DFT results

Calculations on AlTi₂N MAX phase with AM05 yield a stiffness matrix element C33 of 304 GPa, a stiffness matrix element C44 of 135 GPa and a stiffness matrix element C66 of 130 GPa.
Calculations on LBO (LiB₃O₅) with RPBE (remark: it relaxed far from the starting structure) yield a formation energy from the elements of -2.29 eV per atom. Measurements on it find a formation enthalpy of -1113.7 kcal/mol for Li2B6O10, or -2.683 eV/atom (polycrystal, 298 K, solution calorimetry).
Calculations on Heusler SnHfRu₂ (Fm3̄m, cubic) with LAK yield a volume per atom of 17.0 A^3/atom.
With r2SCAN+rVV10, we obtain for Sb2O3 (Fd-3m) a cohesive energy per atom of 4.27 eV per atom. As measured, Sb2O3 (phase not stated) has a cohesive energy of 4.14 eV per atom (heats of formation).
Calculations on brownmillerite Fe₂Ca₂O₅ with PBE0 yield a spin contribution to the Fe magnetic moment of 3.94 μB. Experimentally, it has an ordered moment of 4.5 μB (for Fe, 4.2 K).
Calculations on CsScSe₂O₆ (Pnma, orthorhombic) with SCAN yield a computed E_g^dir of 4.76 eV. Experiment gives it an optical gap of 5.2 eV (298 K, UV-vis diffuse reflectance).
With OFR2, we obtain for FeSi₂ (Cmce, orthorhombic) a formation energy from the elements of -0.40 eV per atom. When FeSi2 (Cmce) is measured, the formation enthalpy is -18.6 kcal/mol (298 K).
Calculations on Hg₃Se₂Br₂ (C2/m, monoclinic) with r2SCAN+D3 yield a volume per atom of 29.1 A^3/atom. Measurements on it find a volume of 28.79 Å³/atom (diffraction).
Calculations on MnGeP₂ (I4̄2d, tetragonal) with PBE0 yield a computed energy band gap of 2.66 eV.
Calculations on CuAs₂O₄ (P4₂/mbc, tetragonal) with r2SCAN+rVV10 (remark: with HSE06's ε∞) yield a highest phonon frequency as q → 0 including the nonanalytic term of 785 cm^-1.
Calculations on IrAs₃ (Im3̄, cubic) with revPBE+D3 yield a lattice parameter a of 8.455 Å. Measurements on it find a = 8.467 Å (skutterudite, 298 K).
Calculations on rock-salt CaO (Fm-3m) with MS2 yield a lattice parameter a of 4.796 Å. In the lab, CaO (Fm-3m) shows a = 4.811 Å (cubic).